[SevenNet-0 (machine-learned potential)] Cu3Co3O8 (#166): wavenumber of the lowest-lying optical phonon at the Brillouin zone centre (negative if imaginary) = -111.6 cm⁻¹
[DFT (PBEsol)] TiO2-II: wavenumber of the lowest-lying optical phonon at the Brillouin zone centre (negative if imaginary) = 145.1 cm⁻¹
[DFT (PBE)] Mg7ZnO8 (Cmmm): directionally averaged hole effective mass (harmonic mean) = 1.820 mₑ
[PBE+SOC] AgCuAl2 (#99) (remark: doubtful): average electron speed at the Fermi level = 8.801 10⁵ m/s
[DFT-LDA] AlSiGeTaO8 (#119): CBM effective mass = 0.92 mₑ
[DFT (PBEsol)] ZnSe (F-43m), on the lattice of ZnS: calculated Eg = 1.88 eV; vs expt.: unstrained ZnSe (phase not stated): band gap = 2.7 eV (300 K, direct; zincblende and wurtzite not distinguished)
[DFT (PBEsol)] Si4Ge3Sn (Pm), +2% biaxial strain in the (001) plane, other dimensions held: avg. NN distance rNN = 2.422 Å, shortest Sn–X distance (X in the first shell) = 2.556 Å, d_max from Sn to its first coordination shell = 2.661 Å
[DFT-LDA] hexagonal BN, initial symmetry P63/mmc (remark: doubtful: it includes the strain energy of another functional's geometry): enthalpy of formation = -1.71 eV atom⁻¹; vs expt.: formation enthalpy = -254.4 kJ/mol (hexagonal, 298 K)
[PET-OMat-S (machine-learned potential)] MnCr2O4 (I41md), +1.5% biaxial strain in the (100) plane (remark: doubtful): energy relative to the unstrained structure = 4.707 meV/atom, average in-plane normal stress (+ tensile, − compressive) = 4.300 GPa
[DFT-LDA] RhGe (#221): volume per atom = 13.7 Å^3/atom; vs expt.: RhGe (Pnma): volume = 15.01 Å³/atom (diffraction)
[PBE+U] K2NaNi2F7 (I4/mmm): enthalpy of formation = -2.69 eV atom⁻¹
[SCAN] Tl2SiF6 (#225): calculated Eg = 5.27 eV
[DFT (PBEsol)] ordered W0.5Mo0.5Se2, 2D form, +2.25% uniaxial strain along the shortest lattice vector, other dimensions fixed: ionization energy = 5.30 eV
[DFT (PBEsol)] ordered GeS1.75Se0.25 (#160): enthalpy of formation = -0.26 eV atom⁻¹
[DFT (PBE)] TaGe (#194): volume per atom = 22.2 Å^3/atom
[r2SCAN meta-GGA] HfZrSi2Se8 (C222): CBM effective mass = 0.51 mₑ